Simulation summary

DFT-LDA gives TaAu in P4/mmm a formation energy of -0.09 eV/atom.
GGA-PBEsol gives tetragonal Ga3PAs2 in #119 a bulk modulus of 74 GPa.
GGA-PBEsol gives monoclinic MgCd3Zn2Se6 in #8 a mean electron effective mass of 0.09 m_e.
In experiments on LaCu5 (P6/mmm), the formation enthalpy is -75.7 kJ/mol (298 K). vdW-DF-C09 gives LaCu5 in F-43m a formation energy of -0.10 eV/atom.
r2SCAN+rVV10 predicts that orthorhombic ZrSnTe10 in #38 has a longest distance from Te to its first shell of neighbours of 3.950 Å.
HSE gives FeAl in Pm-3m (+4.5% shear strain between [001] and [110]) (remark: doubtful: the cells may be in different spin or electronic states, so their differences needn't come from the stated change) a net magnetic moment of 0.47 μB/atom.
MS-B86bl gives tetragonal FeRhPt in #107 (+1.2% shear strain between [001] and [100]) (remark: not the ground state) a net magnetic moment of 1.15 μB/atom.
When PtFe (P4/mmm) is measured, the ordered moment is 2.8 μB (for Fe, by neutron diffraction, on a bulk sample). When PtFe (L1_0, P4/mmm) is measured, the magnetic anisotropy constant is 7 MJ/m³ (uniaxial). GAM predicts that L10 PtFe in P4/mmm (remark: not the ground state) has a density of states within about 0.4 eV of the Fermi level of 1.304 states/eV per atom, a largest spin moment on one atom of 3.273 μB, a magnetocrystalline anisotropy (positive for an easy axis) of -1.581 meV/atom, a magnetocrystalline anisotropy per volume (positive for an easy axis) of -17.62 MJ/m³ and an orbital moment of the most magnetic element of 0.098 μB.
Experiment gives CO2 (Pa-3) at ambient pressure a volume of 14.82 Å³/atom (150 K, diffraction). HSE06+D3 predicts that tetragonal CO2 (carbon dioxide) in #136 (at 2 GPa) has a volume of 12.9 Å³/atom.
vdW-DF-cx gives orthorhombic CaSn2ZnO4 in #44 (remark: doubtful: it relaxed to a cell whose proportions differ from the given one's by over 8%) a volume of 16.4 Å³/atom.
r²SCAN gives monoclinic Zn3Hg5Se4Te4 in #8 a formation energy of -0.36 eV/atom.
GGA-PBEsol predicts that monoclinic Mg2ZnHg9S6Te6 in #8 has a volume of 28.9 Å³/atom.
In experiments on Ba2LuRuO6 (Fm-3m), the volume is 14.15 Å³/atom (diffraction). SOGGA gives double perovskite Ba2LuRuO6 (started as R-3) (remark: not the ground state) a volume of 13.9 Å³/atom.
r²SCAN predicts that rhombohedral Sc4IrAg2Zn in #166 has a volume of 18.7 Å³/atom.
r²SCAN gives tetragonal Pb3Sc2Cr2As2O5 in #139 (remark: doubtful: it includes the strain energy of another functional's geometry) a formation energy of -1.67 eV/atom.
r²SCAN gives tetragonal Ta4Mn3 in #139 (on the lattice of Ta4Mo3) a density of states within about 0.2 eV of the Fermi level of 0.247 states/eV per atom.
r²SCAN gives TiNiAgAl in F-43m a density of states within about 0.2 eV of the Fermi level of 0.529 states/eV per atom and a mean Fermi velocity of 2.342 10⁵ m/s.
HSE predicts that tetragonal CuAl3P2Se2 in #115 has a formation energy of -0.77 eV/atom.
WC predicts that tetragonal BaAu2O2 in #141 has a hole mass (harmonic mean over directions) of 0.376 m_e, a shear modulus (Hill average) of 17.85 GPa, a Young's modulus (Hill average) of 49.63 GPa, an elastic constant C11 of 102.7 GPa and an elastic constant C12 of 33.36 GPa.
PET-OMat-S (machine-learned potential) predicts that Ag9InSn2 in P-6m2 (+3% biaxial strain in the (0001) plane) has an energy relative to the unstrained cell of 8.257 meV/atom and a mean in-plane stress, positive in tension of 1.699 GPa.
In experiments on CaAgAs (P-62m), the volume is 21.32 Å³/atom (diffraction). WC gives CaAgAs in P63mc a volume of 21.4 Å³/atom.
GGA-PBEsol predicts that CrMoSi2C4 in P3m1 has a density of 4.771 g/cm³, a mean distance to the nearest neighbour of 1.905 Å, a lattice constant a of 3.124 Å, a lattice constant c of 20.77 Å and a mean distance from the Cr site to its 4 nearest neighbours of 1.896 Å.
r2SCAN+D3(BJ)-ATM predicts that C28H16N2 in C2/c (+1.2% shear strain between [010] and [001]) (remark: doubtful) has a mean electron effective mass of 4.37 m_e.
GGA-PBEsol gives cubic Bi2Ir2O7 (bismuth iridate) in #227 (+0.75% biaxial strain in the (111) plane) a volume of 12.6 Å³/atom.